Bi1 Cr3 Fe3 Ga1 (space group Pm) by PET-OMat-S (machine-learned potential) -> Voigt–Reuss–Hill shear modulus 34.10 GPa, Hill Young's modulus E_H 89.93 GPa
Co2 Cr1 O8 W1 (space group P2) by SevenNet-l3i5 (machine-learned potential) -> Voigt–Reuss–Hill shear modulus 73.93 GPa, Hill Young's modulus E_H 198.7 GPa, ν_VRH 0.344, longitudinal sound velocity v_l (polycrystalline) 6.776 km/s, polycrystalline transverse sound velocity 3.305 km/s, Debye temperature (elastic) 515.7 K
NaCu2 (space group Fd-3m) by PET-OMat-S (machine-learned potential) -> Voigt–Reuss–Hill shear modulus 28.28 GPa, Hill Young's modulus E_H 73.12 GPa, elastic constant C11 91.80 GPa, elastic constant C12 42.35 GPa, elastic constant C44 30.93 GPa, ν_VRH 0.293
C4 Ge4 Hf3 Si5 (space group Pm) by PET-OMAD-S (machine-learned potential) -> Voigt–Reuss–Hill shear modulus 48.75 GPa, Hill Young's modulus E_H 128.8 GPa
Li2 S4 Sc1 Y1 (space group C2/m) by MACE-MPA-0 (machine-learned potential) -> Voigt–Reuss–Hill shear modulus 29.40 GPa, Hill Young's modulus E_H 73.10 GPa, ν_VRH 0.243, longitudinal sound velocity v_l (polycrystalline) 5.398 km/s, polycrystalline transverse sound velocity 3.145 km/s, Debye temperature (elastic) 387.4 K
wurtzite InN (space group P63mc) by r²SCAN -> Voigt–Reuss–Hill shear modulus 56.82 GPa, Hill Young's modulus E_H 150.0 GPa, elastic constant C11 222.2 GPa, elastic constant C12 109.2 GPa, elastic constant C13 89.54 GPa, elastic constant C33 227.5 GPa [measured: C12 104 GPa (298 K); InN (P63mc): C11 225 GPa (film, grazing-incidence inelastic x-ray scattering), C13 108 GPa (film, grazing-incidence inelastic x-ray scattering), C33 265 GPa (film, grazing-incidence inelastic x-ray scattering)]
Re1 Ta2 W1 Zr2 (space group C2/m) by SevenNet-l3i5 (machine-learned potential) -> Voigt–Reuss–Hill shear modulus 47.68 GPa, Hill Young's modulus E_H 132.4 GPa
Sr4AsNbO8 (space group C2/m) by SevenNet-l3i5 (machine-learned potential) -> Voigt–Reuss–Hill shear modulus 48.38 GPa, Hill Young's modulus E_H 123.8 GPa
Cu1 Ir2 (space group I4/mcm) by MACE-MPA-0 (machine-learned potential) -> Voigt–Reuss–Hill shear modulus 52.81 GPa, Hill Young's modulus E_H 149.2 GPa, elastic constant C11 303.9 GPa, elastic constant C12 283.7 GPa, elastic constant C13 238.7 GPa, elastic constant C33 448.8 GPa
4H-elemental silver, initial space group P63/mmc by GFN1-xTB (tight binding) -> Voigt–Reuss–Hill shear modulus 25.85 GPa, Hill Young's modulus E_H 72.03 GPa, total energy with respect to the face-centered cubic phase 4.51 meV per atom, ν_VRH 0.393, longitudinal sound velocity v_l (polycrystalline) 3.939 km/s, polycrystalline transverse sound velocity 1.653 km/s [measured: Ag (Fm-3m): shear modulus 30.3 GPa (293 K, isotropic aggregate), Young's modulus 75 GPa (293 K), Poisson's ratio 0.37 (polycrystal, 295 K), longitudinal speed of sound 3.6 km/s (isotropic), transverse speed of sound 1610 m/s (298 K)]
In4TeSeS2 (space group P3m1) by rVV10 -> Voigt–Reuss–Hill shear modulus 14.07 GPa, Hill Young's modulus E_H 36.26 GPa, elastic constant C11 60.22 GPa, elastic constant C12 21.85 GPa, elastic constant C13 16.12 GPa, elastic constant C33 37.38 GPa
Mg7 Se1 Te6 (space group R-3m) by PET-OMAD-S (machine-learned potential) -> Voigt–Reuss–Hill shear modulus 30.88 GPa, Hill Young's modulus E_H 76.80 GPa, elastic constant C11 87.71 GPa, elastic constant C12 28.40 GPa, elastic constant C13 32.22 GPa, elastic constant C33 87.69 GPa
Ni1 Si1 V1 (space group F-43m) by SevenNet-0 (machine-learned potential) -> Voigt–Reuss–Hill shear modulus 39.43 GPa, Hill Young's modulus E_H 109.9 GPa, elastic constant C11 215.0 GPa, elastic constant C12 149.0 GPa, elastic constant C44 44.44 GPa, ν_VRH 0.393
Mn1 Ni1 O7 V2 (space group C2) by SevenNet-l3i5 (machine-learned potential) -> Voigt–Reuss–Hill shear modulus 33.47 GPa, Hill Young's modulus E_H 90.94 GPa
titanium (space group Fm-3m) by GFN1-xTB (tight binding) -> Voigt–Reuss–Hill shear modulus 61.59 GPa, Hill Young's modulus E_H 162.9 GPa, elastic constant C11 222.6 GPa, elastic constant C12 118.5 GPa, elastic constant C44 68.90 GPa, ν_VRH 0.323 [measured: Ti (P63/mmc): shear modulus 43.8 GPa (293 K), Young's modulus 107 GPa (>99% pure), Poisson's ratio 0.31 (polycrystal, 298 K)]
Ba1 O6 Pb1 Zr2 (space group Pmm2) by MACE-MPA-0 (machine-learned potential) -> Voigt–Reuss–Hill shear modulus 64.74 GPa, Hill Young's modulus E_H 167.8 GPa, ν_VRH 0.296, longitudinal sound velocity v_l (polycrystalline) 5.759 km/s, polycrystalline transverse sound velocity 3.099 km/s, Debye temperature (elastic) 414.5 K